DFT results

crystal, symmetry, system, method, V/N [Å³ per atom], lab value
rhombohedral Cl3MnNa, R-3, -, PBE, 24.0, volume 23.36 Å³/atom (diffraction)
tetragonal BPa2Rh6, P4/mmm, -, r2SCAN, 15.4, -
BeHPO4·5H2O, P1, -, r²SCAN+rVV10, 7.7, -
Cu2GeO4, P2/m, -, r2SCAN, 10.1, -
hexagonal MgTe, P63/mmc, -, HSE06, 26.1, MgTe (P63mc): volume 32.42 Å³/atom (diffraction)
cubic CsPaSe3, Pm-3m, -, r²SCAN+rVV10, 33.2, -
monoclinic AgCu2KTe2, C2/m, -, r²SCAN+rVV10, 24.1, -
Rb2Sr(TeO3)2, R-3m, -, r²SCAN+rVV10, 20.1, -
NaBiF4, P4/mmm, -, HSE06, 14.4, -
hexagonal Bi6Br3LaSe9, P-6, no spin, r²SCAN+rVV10, 28.5, -
orthorhombic AlBa2ScSe2Te3, Cmc21, -, r²SCAN+rVV10, 31.7, -
trigonal Ba3Gd2O9W, P-3m1, -, r²SCAN+U, 16.0, -
orthorhombic BHfRe2, Pnma, -, r2SCAN, 13.7, -
monoclinic B2C4Lu, Pm, -, r2SCAN, 9.7, -
tetragonal Pt3V2, I4/mmm, -, LDA, 13.7, -
chalcopyrite As2MgSi, -, -, HSE06, 23.4, -
rhombohedral Al3Cs2F12Na, R-3m, -, r2SCAN, 14.4, volume 14.44 Å³/atom (diffraction)
rhombohedral Br9Mo2Rb3, R3m, -, r²SCAN+rVV10, 31.7, Br9Mo2Rb3 (P63/mmc): volume 31.38 Å³/atom (diffraction)
tetragonal BCsH4O4, I-4, -, PBE, 12.0, -
tetragonal As2MgNi4, P42/mnm, -, r2SCAN, 13.3, -
rhombohedral Co6Gd2Ni11, R-3m, -, PBE, 12.8, -
tetragonal O6ReSr2Ti, P4/mcc, -, r²SCAN+U, 12.2, -
half-Heusler RhSbZr, -, -, r2SCAN, 20.8, -
LiNiI3, P6322, -, r²SCAN+rVV10, 28.8, -